Calculated properties

With DFT-PBE, we obtain for monoclinic ordered Cd$_{0.75}$Zn$_{0.25}$S (Pm) (+0.5% biaxial strain in the (001) plane) an electron effective mass m* of 0.13 m0. Calculations on tetragonal ordered Zn$_{0.5}$Cd$_{0.5}$Te (P$\bar{4}$m2) (+3.6% biaxial strain in the (001) plane, other dimensions held) with DFT-r2SCAN yield a lowest zone-center optical phonon frequency (negative if imaginary) of 49.42 1/cm. Calculations on tetragonal Sr$_2$FeNbO$_6$ (strontium iron niobate) (P4/mmm) (on the lattice of Ba2FeNbO6) with HSE03 yield a max. atomic spin moment m$_s$ of 4.247 μ_B. With SevenNet-l3i5 (machine-learned potential), we obtain for ZrTaN2 (P-6) a mean atomic volume of 12.4 Å3/atom. With PW91, we obtain for InBi (R-3m) a D(E) averaged from about 0.2 eV below to about 0.2 eV above E$_F$ of 0.610 states/eV per atom and an average band velocity magnitude at E$_F$ of 10.65 10⁵ m/s. Calculations on tetragonal MoO$_6$Te (P4/mmm) (at 2.5 GPa) with DFT-r2SCAN yield a calculated min. direct gap of 1.307 eV. Calculations on rhombohedral CdMnO$_2$ (R$\bar{3}$m) (+2.25% biaxial strain in the (0001) plane, other dimensions held) with revPBE (remark: not the ground state) yield a total magnetic moment per atom of 1.24 Bohr magnetons per atom. Calculations on Ca3Ag3P2As (P-6) (-1% uniaxial strain along [1-100]) with DFT-PBEsol yield a strain-induced change in total energy of 0.730 meV per atom and a uniaxial normal stress (compression negative) of -1.136 GPa. With DFT-PBE, we obtain for cubic Ba$_2$O$_6$TaTi (Fm$\bar{3}$m) a ρ of 7.342 g/cm³, an average nearest-neighbor distance ⟨d$_{NN}$⟩ of 2.204 angstrom, a unit-cell edge length a of 8.155 angstrom and an average Ta-site bond length (6 nearest neighbors) of 2.033 angstrom. Calculations on HfNF (F-43m) with DFT-PBEsol yield a bulk modulus B of 231 GPa. Calculations on orthorhombic BaCoOS (Cmcm) with DFT (LDA) yield a total magnetic moment per atom of 0.69 Bohr magnetons per atom. With DFT-PBE, we obtain for In4As3P (P-43m) (+2.4% biaxial strain in the (001) plane) (remark: doubtful: differences from other cells or methods may come from unequal k-meshes, smearings or other settings) a lowest zone-center optical phonon frequency (negative if imaginary) of 52.14 1/cm. Calculations on antiperovskite AlCSc$_3$ with DFT (LDA) yield a D(E) averaged from about 0.2 eV below to about 0.2 eV above E$_F$ of 0.242 states/eV per atom, a G$_{VRH}$ of 90.72 GPa, a Hill-averaged Young's modulus of 214.5 GPa, an elastic stiffness constant C$_{11}$ of 247.8 GPa, an elastic stiffness constant C$_{12}$ of 44.84 GPa and an elastic stiffness constant C$_{44}$ of 84.18 GPa. With DFT-r2SCAN, we obtain for MgAg2Cd (Fm-3m) a bulk modulus B of 81 GPa. Calculations on tetragonal Li$_4$O$_{10}$PbSiTi$_2$ (P$\bar{4}$m2) with DFT-PBEsol yield an electron effective mass m* of 1.93 m0. With DFT-PBE, we obtain for Ti3B2Si (P63/mmc) (-0.8% biaxial strain in the (0001) plane) a unit-cell edge length a of 3.123 angstrom, a cell parameter along the c axis of 18.54 angstrom, a ρ of 4.100 g/cm³, an average nearest-neighbor distance ⟨d$_{NN}$⟩ of 2.293 angstrom, a d$_{min}$(Si–first shell) of 2.707 angstrom and a longest Si bond length in the first coordination shell of 2.707 angstrom. With BLYP, we obtain for trigonal As$_2$Mn$_2$Sr (P$\bar{3}$m1) (+0.8% biaxial strain in the (0001) plane) a total magnetic moment per atom of 0.00 Bohr magnetons per atom. With DFT-PBEsol, we obtain for orthorhombic CNRuW (Pmm2) a D(E) averaged from about 0.2 eV below to about 0.2 eV above E$_F$ of 0.742 states/eV per atom and an average band velocity magnitude at E$_F$ of 3.139 10⁵ m/s. With DFT-PBE, we obtain for tetragonal FeNi$_3$ (I4/mmm) (+1.5% uniaxial strain along [110], other dimensions held) an average nearest-neighbor distance ⟨d$_{NN}$⟩ of 2.504 angstrom, a d$_{min}$(Fe–first shell) of 2.504 angstrom and a longest Fe bond length in the first coordination shell of 2.541 angstrom. Calculations on monoclinic O$_5$SnW (Pm) (+2.25% biaxial strain in the (010) plane) with PET-OMat-S (machine-learned potential) yield a strain-induced change in total energy of 14.12 meV per atom and an average in-plane stress (σ$_{xx}$ + σ$_{yy}$)/2 (tensile > 0) of 6.487 GPa. Calculations on La-123 (La-123) (-1% uniaxial strain along [001]) with PET-MAD-S 1.6 (machine-learned potential) yield a mean atomic volume of 13.6 Å3/atom. Calculations on rhombohedral Ga$_2$InO$_6$Sc (R3) (-1% biaxial strain in the (0001) plane) with PET-OMat-S (machine-learned potential) yield a mean atomic volume of 11.2 Å3/atom. With MACE-MPA-0 (machine-learned potential), we obtain for rhombohedral Cr$_2$CuGaSe$_6$ (R3) (-0.5% uniaxial strain along [0001]) a strain-induced change in total energy of -4.917 meV per atom and a uniaxial normal stress (compression negative) of -0.196 GPa. With DFT-PBEsol, we obtain for RuTiAl2 (Fm-3m) a lowest zone-center optical phonon frequency (negative if imaginary) of 145.7 1/cm. Calculations on hexagonal Al$_5$Mo (P6$_3$22) with optB86b-vdW yield a D(E) averaged from about 0.4 eV below to about 0.4 eV above E$_F$ of 0.202 states/eV per atom. Calculations on rhombohedral SrSnO$_3$ (strontium stannate) (R$\bar{3}$) (-3% uniaxial strain along [0001], other dimensions held) with MACE-MPA-0 (machine-learned potential) yield a strain-induced change in total energy of 6.271 meV per atom and a uniaxial normal stress (compression negative) of -4.512 GPa. Calculations on orthorhombic CoCuO$_4$Ti (Imma) (-1.5% biaxial strain in the (001) plane) with PET-OMAD-S (machine-learned potential) yield a mean atomic volume of 9.7 Å3/atom. Calculations on NbV₃Si₃Ge (Pm, monoclinic) with DFT-PBE yield a mean atomic volume of 14.4 Å3/atom. Calculations on cubic FeSi (iron monosilicide) (Pm$\bar{3}$m) with AM05 (remark: doubtful: it includes the strain energy of another functional's geometry) yield an energy relative to the P213 phase of -6.70 meV per atom. With PBE+D3(BJ), we obtain for Cd2SSe (P3m1) (+2.25% biaxial strain in the (11-20) plane) a calculated E$_g$ of 0.73 eV. Calculations on Co2SiO4 (Fd-3m) (-3% biaxial strain in the (001) plane) with DFT-PBE yield a DOS spin polarization near E$_F$ of -97.88 %, a max. atomic spin moment m$_s$ of 2.526 μ_B and a strain-induced change in total energy of 19.44 meV per atom. In the lab, unstrained Co2SiO4 (Pnma) shows an ordered moment of 3.9 μB (for Co, 4.2 K, Co1 (4a) site, neutron diffraction). With CHGNet 0.3.0+D3(BJ) (machine-learned potential), we obtain for trigonal SSeW (P$\bar{3}$m1) (+1.5% uniaxial strain along [11-20], other dimensions held) (remark: without LO-TO splitting) a maximum zone-center phonon frequency (no LO-TO splitting) of 381 1/cm. In the lab, SSeW (Janus 2H-type monolayer, P3m1) shows a highest zone-centre phonon of 420 cm⁻¹ (monolayer, 298 K, Raman).